First-principles data

HSE predicts that LiNbPtZn in F-43m has a calculated lowest direct bandgap of 1.32 eV. PBE0 gives TlVO2F2 in P21 a calculated lowest direct bandgap of 4.31 eV, a calculated Eg^SOC of 4.16 eV and a ρ_calc of 5.28 g/cm³. HSE gives Na3InSiS4 in P21 a calculated lowest direct bandgap of 3.10 eV. HSE gives barium monoxide in P63/mmc a calculated lowest direct bandgap of 3.51 eV and a ρ_calc of 5.16 g/cm³. Experimentally, BaO (NaCl type, Fm-3m) has a smallest direct gap of 3.98 eV (single crystal, 2 K, direct gap at X point). Experimentally, BaO (halite, Fm-3m) has a density of 6.09 g/cm³ (calculated from molar volume). HSE predicts that Li3WO3N in Pc has a calculated lowest direct bandgap of 4.21 eV and a calculated Eg^SOC of 4.02 eV. r²SCAN predicts that triclinic dimagnesium diborate has a calculated lowest direct bandgap of 6.14 eV. r²SCAN predicts that Tl3CuO2 in C2/c has a calculated lowest direct bandgap of 0.93 eV. HSE predicts that K2ZnO2 in Ibam has a calculated lowest direct bandgap of 3.62 eV and a ρ_calc of 3.44 g/cm³. In the lab, it shows a density of 3.36 g/cm³ (orthorhombic). HSE gives double perovskite Ba2LuNbO6 a calculated lowest direct bandgap of 4.59 eV, a ρ_calc of 7.22 g/cm³ and a formation energy ΔEcp relative to the most competing phases of -73 meV per atom. HSE06+D3 predicts that GaSeBr in Pnnm has a calculated lowest direct bandgap of 3.22 eV, a ρ_calc of 4.74 g/cm³ and a formation energy ΔEcp relative to the most competing phases of 9 meV per atom. In the lab, GaSeBr (phase not stated) shows a density of 3.96 g/cm³. HSE gives thiogallate-type cadmium aluminum sulfide a calculated lowest direct bandgap of 4.00 eV. In experiments on it, the band gap is 4.2 eV (tetragonal, approximate). HSE predicts that hafnium titanate in P2/c has a calculated lowest direct bandgap of 5.04 eV. HSE predicts that strontium metavanadate in C2/m has a calculated lowest direct bandgap of 4.58 eV. HSE predicts that InSb2S4Cl in C2/m has a calculated lowest direct bandgap of 2.25 eV. In the lab, it shows a band gap of 1.8 eV (UV-vis diffuse reflectance). HSE predicts that MnTlAs in P4/nmm has a calculated lowest direct bandgap of 0.65 eV. HSE gives K2SiO3 in Cmcm a calculated lowest direct bandgap of 5.79 eV. HSE gives Rb4BaSb2 in R-3m a calculated lowest direct bandgap of 1.21 eV. HSE predicts that PbCl2-type calcium dichloride has a calculated lowest direct bandgap of 6.58 eV. Experimentally, CaCl2 (Pnnm) has a band gap of 10.5 eV (single crystal, XPS and quantum yield). HSE predicts that CaWO4 in I41/a has a calculated lowest direct bandgap of 5.71 eV. HSE predicts that AlTiTaO6 in P312 has a calculated lowest direct bandgap of 4.22 eV. HSE gives BaCrS2 in P4/nmm a calculated lowest direct bandgap of 1.10 eV. HSE gives NaNbN2 in Cm a calculated lowest direct bandgap of 2.58 eV. HSE gives cubic cesium sodium lanthanum bromide a calculated lowest direct bandgap of 5.51 eV. HSE predicts that CeZr2N4 in R-3m has a calculated lowest direct bandgap of 2.25 eV.